Computed values

Compound	Space group	Case	Method	Remark	Static permittivity	measured
ordered CdIn1.5Ga0.5O4	No. 166	-	PBEsol	doubtful	11.8	-
Ba2Sc2O5	No. 123	-	r2SCAN	-	26.2	-
BeLiVO4	No. 82	+1.5% biaxial strain in the (100) plane	PBEsol	-	7.8	-
CaGa2O4 (calcium gallate)	No. 11	-	PBEsol	-	13.7	CaGa2O4 (phase not stated): static permittivity = 10.6 (ceramic, at microwave frequency, sintered at 1275 C)
magnesium aluminum oxide spinel	No. 227	-	r²SCAN+D3(BJ)	-	7.8	static permittivity = 8.75 (microwave dielectric measurement)
Ca3AlGa2Si2TaO14	No. 5	-	PBEsol	-	24.3	-
ordered Mg0.5Hg0.5S	No. 115	-	PBEsol	doubtful	12.0	-
Li2AgBiBr6	No. 146	+1% biaxial strain in the (0001) plane	r2SCAN	-	15.4	-
Ba2SH2	No. 164	at 3 GPa	r²SCAN+D3(BJ)	-	9.3	-
weberite strontium pyroantimonate	-	-2.4% biaxial strain in the (001) plane	PBEsol	-	15.5	-
ordered LaBr2I0.5Cl0.5	No. 38	-	r2SCAN	-	8.7	-
GaAl5PAs5	No. 156	-2.4% biaxial strain in the (0001) plane	PBEsol	-	11.7	-
CaIn2S4 (calcium indium sulfide)	No. 66	-	PBEsol	-	14.0	-
ZnSiN2 (zinc silicon nitride)	No. 156	-	PBEsol	doubtful	10.5	-
wurtzite magnesium telluride	No. 186	-3% uniaxial strain along [11-20]	r2SCAN	-	7.3	unstrained MgTe (β, wurtzite, P63mc): static permittivity = 6.1
Ca4PbTeSe4	No. 87	-	r2SCAN	-	19.0	-